{"formula": "Fe4Ni", "sg": "C2/m, #12", "xc": "DFT-PBEsol", "V/N [Å³ per atom]": 11}
{"formula": "CrMnTe2", "sg": "P-3m1, #164", "xc": "DFT-PBEsol", "V/N [Å³ per atom]": 21}
{"formula": "ordered Hf0.5Zr0.5Se2", "sg": "P2_1/m, #11", "xc": "DFT-r2SCAN", "V/N [Å³ per atom]": 23}
{"formula": "LaB2O4Br", "sg": "P-1, #2", "xc": "DFT-PBEsol", "V/N [Å³ per atom]": 14}
{"formula": "ordered Hf0.5Ti0.5Si2", "sg": "F222, #22", "xc": "DFT-r2SCAN", "V/N [Å³ per atom]": 15}
{"formula": "ordered Cd0.75Hg0.25Te", "sg": "P-43m, #215", "xc": "PET-OMAD-S (machine-learned potential)", "V/N [Å³ per atom]": 34}
{"formula": "ordered Mg0.5Cd0.5Te", "sg": "P3m1, #156", "xc": "PET-MAD-S 1.6+D3(BJ) (machine-learned potential)", "V/N [Å³ per atom]": 34}
{"formula": "Ti2MnFe9N3", "sg": "P-3m1, #164", "xc": "DFT-PBEsol", "V/N [Å³ per atom]": 10}
{"formula": "AlNbN2", "sg": "R-3m, #166", "xc": "PET-MAD-S 1.6 (machine-learned potential)", "V/N [Å³ per atom]": 10}
{"formula": "ZnCd5O6", "sg": "P31m", "xc": "SevenNet-l3i5 (machine-learned potential)", "V/N [Å³ per atom]": 16}
{"formula": "La2ScAlO6", "sg": "R-3", "xc": "DFT-PBEsol", "V/N [Å³ per atom]": 12}
{"formula": "fcc Ca", "sg": "Fm-3m", "measured": "volume = 43.93 Å³/atom (298 K, diffraction)", "xc": "DFT-PBEsol", "V/N [Å³ per atom]": 41}